We ran DFT (r2SCAN) on NaSr11B4N12 (#123) and found that its ρ_calc is 4.09 g/cm3, its E_compound − E_competing phases is 57 meV per atom, its cohesive energy per atom is 4.70 eV per atom and its N(EF) is 0.09 per eV per atom. When Ba2Nd2Cd2H (#82) is calculated with DFT (PBEsol), the elastic shear modulus is 15 GPa and the Young's modulus (Y) is 39 GPa. We ran r2SCAN+rVV10 on Li4Au (#87) and found that its formation energy from the elements is -0.28 eV per atom. We ran DFT (r2SCAN) on a ZrTaIr2GeSb(100) slab (#115) and found that its work function Φ is 3.96 eV. When L12 Co3Pt is calculated with DFT (r2SCAN), the elastic shear modulus is 101 GPa and the Young's modulus (Y) is 260 GPa. We ran r2SCAN+rVV10 on RbSc12In11Ta4Se36 (#187) and found that its total magnetic moment per atom is 0.00 μB/atom. In experiments on CuAl (C2/m), the volume is 14.03 Å³/atom (diffraction). When CuAl (#221) is calculated with DFT (r2SCAN), the cell volume per atom is 12.9 Å3/atom. When K6Li4Ba5Mg5H30 (#160) is calculated with DFT (r2SCAN), the total magnetic moment per atom is 0.00 μB/atom. We ran DFT (r2SCAN) on K3AuO2 (#92) and found that its elastic shear modulus is 15 GPa and its Young's modulus (Y) is 38 GPa. We ran r2SCAN+rVV10 on GaCr3Te8 (#164) and found that its formation energy from the elements is -0.29 eV per atom. We ran DFT (r2SCAN) on Nb2Au2Hg7Pb5S4 (#6) and found that its cell volume per atom is 24.5 Å3/atom. We ran DFT (PBEsol) on Ba8Ga3 (#2) and found that its ρ_calc is 5.02 g/cm3, its E_compound − E_competing phases is 34 meV per atom and its N(EF) is 0.78 per eV per atom. We ran hybrid DFT (HSE06) on MgTe2O5 (#60) and found that its theoretical Eg (direct) is 3.37 eV. We ran r2SCAN+rVV10 on a BaSr2PtBO2N(001) slab (#129) and found that its surface energy per unit area is 0.55 J/m2. When the (0001) surface of Pb2Sc5Hf2N6 (P63/mmc) is calculated with DFT (r2SCAN), the surface energy per unit area is 0.08 J/m2. We ran band alignment in G0W0 (on r2SCAN's bands) on a Ga2AlF7(001) slab (#63) and found that its ionization energy (G0W0) is 9.57 eV and its one-shot GW electron affinity at the most stable facet is 2.63 eV. We ran DFT (r2SCAN) on BaNb2O6 (#162) and found that its total magnetic moment per atom is 0.00 μB/atom. When Ca3LaFe8As8 (C2/m) is calculated with DFT (r2SCAN), the maximum on-site magnetic moment is 2.79 μB, the saturation magnetic polarisation Js is 0.00 T, the magnitude of the spin polarisation P at the Fermi energy is 3 % and the E(lowest non-FM order) − E(FM) is -110 meV per magnetic atom. We ran r2SCAN+rVV10 on CsV8MoSn6Sb5 (#65) and found that its cell volume per atom is 22.9 Å3/atom. We ran r2SCAN+rVV10 on TlIn2F7 (#12) and found that its elastic shear modulus is 29 GPa and its Young's modulus (Y) is 74 GPa. When Bi2O3(SeO4) (#14) is calculated with hybrid DFT (HSE06), the theoretical band gap is 1.99 eV. When an IrOsSbTeSeS(010) slab (#4) is calculated with r2SCAN+rVV10, the surface energy per unit area is 1.39 J/m2. When Nb2WC3 (#189) is calculated with DFT (r2SCAN) (remark: the magnetic order is undecided), the total magnetic moment per atom is 0.10 μB/atom. When Tl15Sr16AuBr32Cl16 (Cmm2) is calculated with r2SCAN+rVV10, the total magnetic moment per atom is 0.00 μB/atom. We ran DFT (r2SCAN) on Zr4TlB7 (P-6m2) and found that its average surface energy of the equilibrium crystal shape is 0.92 J/m2, its area fraction of the dominant facet family in the Wulff shape is 77 % and its elongation of the equilibrium morphology is 1. We ran DFT (r2SCAN) on LuCuSe2 (#156) and found that its hydrogenic donor ionization energy ED is 77.7 meV, its hydrogenic donor radius is 6.1 Å and its static dielectric constant for point-charge screening is 15.0. When TiSi10P12 (#156) is calculated with hybrid DFT (HSE06), the theoretical band gap is 0.41 eV. We ran DFT (r2SCAN) on AgVMoTeO8 (P21/c) and found that its elastic shear modulus is 11 GPa and its Young's modulus (Y) is 31 GPa. When a Ta5CuAu4(100) slab (#65) is calculated with DFT (PBEsol), the surface energy per unit area is 1.72 J/m2. When TlInP2 (I-42d) (face: (0 0 1)) is calculated with r2SCAN+rVV10, the proportion of the equilibrium crystal habit covered by {001} faces is 9 %. When a Ba3GaO(110) slab (#221) is calculated with RPBE (remark: on (110), next to Ba and Ga), the DFT-RPBE N2 dissociation barrier relative to the adsorbed molecule is 1.44 eV, the dissociative adsorption barrier of gas-phase N2 (RPBE) is 1.05 eV, the dissociative chemisorption energy of N2 with fragments on neighbouring sites at the RPBE level is -0.42 eV and the RPBE transition-state energy for N2 dissociation is 1.05 eV. We ran DFT (r2SCAN) on CoPt2 (#139) and found that its total magnetic moment per atom is 0.92 μB/atom.